DFT results

With B3LYP, we obtain for ruthenium (Ru) an elastic stiffness constant C33 of 650 GPa, an elastic stiffness constant C44 of 193 GPa and an elastic stiffness constant C66 of 197 GPa. Measurements on Ru (P63/mmc) find a C33 of 624 GPa, a C44 of 181 GPa and a C66 of 191.3 GPa (hcp, single crystal, 173 K).
Calculations on Ti2SnC MAX phase (P63/mmc) with revPBE yield a volume of 15.3 Å3/atom.
With BLYP, we obtain for C-type gadolinium oxide a volume of 16.5 Å3/atom. Measurements on it find a volume of 15.80 Å³/atom (293 K, diffraction).
With PBE0, we obtain for karrooite (MgTi2O5) (Cmcm) a volume of 11.3 Å3/atom. As measured, it has a volume of 11.37 Å³/atom (diffraction).
Calculations on manganese aluminate spinel (No. 227) with HSE06+D3 (remark: D3 may have made this false) yield an a-axis lattice constant of 8.128 angstrom. Experiment gives it a = 8.26 Å (spinel).
Calculations on α-strontium metatantalate with B3LYP yield a computed bandgap energy of 5.08 eV. Experiment gives SrTa2O6 (Pnma) a band gap of 4.4 eV (orthorhombic).
With SCAN, we obtain for orthorhombic Ba2YGaTe5 (No. 36) a computed bandgap energy of 0.66 eV. When it is measured, the band gap is 1.08 eV (powder, diffuse reflectance).
With RPBE, we obtain for wurtzite CdS (P63mc) an a-axis lattice constant of 4.254 angstrom and a c-axis length of 6.919 angstrom. As measured, it has a = 4.135, c = 6.749 Å (hexagonal).
Calculations on HfAu2 (I4/mmm) with PBEsol yield a volume of 18.0 Å3/atom.
Calculations on tetragonal PdPb2 (No. 140) with r²SCAN+D4 yield a longitudinal velocity of sound of 2.92 km s⁻¹, a transverse sound speed cT of 1.29 km s⁻¹ and a Debye characteristic temperature of 151 K. In experiments on it, the Debye temperature is 152 K (calorimetric, low-temperature specific heat).
With OFR2, we obtain for skutterudite rhodium triarsenide an incompressibility of 136 GPa. When it is measured, the bulk modulus is 130 GPa (skutterudite).
With BEEF-vdW, with its ensemble's spread, we obtain for wurtzite CdSe (P63mc) an enthalpy of formation of -0.63 eV per atom. In the lab, it shows a formation enthalpy of -0.75 eV/atom (wurtzite, 298 K).
With PBE0, we obtain for m-zirconia an incompressibility of 207 GPa. Experimentally, it has a bulk modulus of 187 GPa (single crystal, average of single-crystal elastic constants from Brillouin scattering).
Calculations on half-Heusler TiNiSb with r²SCAN+D3 yield a Ti spin moment of 0.41 μB.
With rVV10, we obtain for cubic Laves phase ZrFe2 a shear modulus (isotropic average) of 68.1 GPa, an effective isotropic Young modulus Y of 178 GPa, a Poisson's ratio of a randomly oriented polycrystal of 0.310, an elastic stiffness constant C11 of 225 GPa, an elastic stiffness constant C12 of 122 GPa and an elastic stiffness constant C13 of 122 GPa. Experiment gives it a shear modulus of 75.6 GPa (longitudinal and transverse sound velocities), a Young's modulus of 186 GPa (polycrystal, sound velocities) and a Poisson's ratio of 0.26 (polycrystal, derived from the sound-velocity E and G of Okada et al.).
With r2SCAN, we obtain for orthorhombic cesium lithium sulfate (CsLiSO4) (No. 62) an enthalpy of formation of -2.06 eV per atom.
Calculations on langasite-type STGS (at the r2SCAN+rVV10 geometry) with r2SCAN (remark: of the electrons alone, at long wavelengths) yield an index of refraction of 1.80 and an optical birefringence of 0.0603.
With r2SCAN, we obtain for cesium silver indium chloride double perovskite an a-axis lattice constant of 10.528 angstrom. As measured, it has a = 10.481 Å (cubic double perovskite (elpasolite), powder XRD).
Calculations on orthorhombic LuNiC2 (No. 38) with BLYP yield an a-axis lattice constant of 3.554 angstrom, a b of 4.523 angstrom and a c-axis length of 6.047 angstrom. In experiments on it, a = 3.447, b = 4.473, c = 5.979 Å (orthorhombic CeNiC2-type, Amm2 setting, powder XRD, on the paper's own axes).
With HSE06+D3, we obtain for SrSn2Se4 (Fdd2) (remark: it relaxed far from the starting structure) an enthalpy of formation of -0.96 eV per atom.
Calculations on Fe2GeO4 (Fd-3m) with PBEsol yield a total magnetic moment per atom of 1.14 μB per atom.
With r²SCANh, we obtain for orthorhombic BaAg2SnS4 (No. 23) a computed bandgap energy of 1.42 eV. Measurements on it find a band gap of 1.77 eV (powder, UV-Vis-NIR diffuse reflectance).
With RPBE, we obtain for cubic cobalt diselenide an enthalpy of formation of -0.15 eV per atom. Measurements on it find a formation enthalpy of -92.5 kJ/mol, or -0.32 eV/atom (298.15 K, from cell measurements at 343 to 431 K, electrochemical cell).
With LAK, we obtain for orthorhombic vanadium(III) oxychloride (VOCl) (No. 59) an enthalpy of formation of -2.34 eV per atom. Experimentally, VOCl (Pmmn) has a formation enthalpy of -600 kJ/mol (298.15 K).